DFT results

rhombohedral (NH4)4Rh(NO3)Cl6 (space group R32)
functional: HSE06
calculated energy band gap: 3.5 eV

orthorhombic copper(II) tantalate (space group Immm)
functional: HSE06
calculated energy band gap: 3.4 eV
experimental value: CuTa2O6 (phase not stated): band gap 2.4 eV (approximate)

tetragonal ZrFeCoGe2 (space group I-4m2)
functional: r2SCAN
calculated energy band gap: 0.0 eV

monoclinic PbGaBrCl4 (space group C2/m)
functional: HSE06
calculated energy band gap: 4.4 eV

rhombohedral K8H3Cl4F (space group R-3m)
functional: HSE06
calculated energy band gap: 5.2 eV

orthorhombic Mg14AlSi (space group Amm2)
functional: r2SCAN
calculated energy band gap: 0.0 eV

rhombohedral BiSiTe3 (space group R-3)
functional: HSE06
calculated energy band gap: 1.2 eV
experimental value: band gap 0.25 eV (infrared absorption edge)

monoclinic Na2CeAcSe4 (space group P2/m)
functional: HSE06
calculated energy band gap: 2.9 eV

tetragonal Zn2MnWN4 (space group I-42m)
functional: HSE06
calculated energy band gap: 2.3 eV

Na2MgCl4 (space group Pbam)
functional: HSE06
calculated energy band gap: 6.4 eV

tetragonal Zr5Si3 (space group I4/mcm)
functional: r2SCAN
calculated energy band gap: 0.0 eV
experimental value: Zr5Si3 (P63/mcm): band gap 0 eV (a metal, no gap)

AgInAl4Te8 (space group C2)
functional: r²SCAN+rVV10
calculated energy band gap: 0.8 eV

monoclinic LaMn4B4 (space group P2/c)
functional: r2SCAN
calculated energy band gap: 0.0 eV

monoclinic vanadium(III) oxyfluoride (space group P2/m)
functional: HSE06
calculated energy band gap: 1.7 eV

BaPdNpO6 (space group P-31c)
functional: HSE06
calculated energy band gap: 2.9 eV

monoclinic Tl2SmTbS4 (space group P2/m)
functional: HSE06
remark: 4f levels left out
calculated energy band gap: 2.2 eV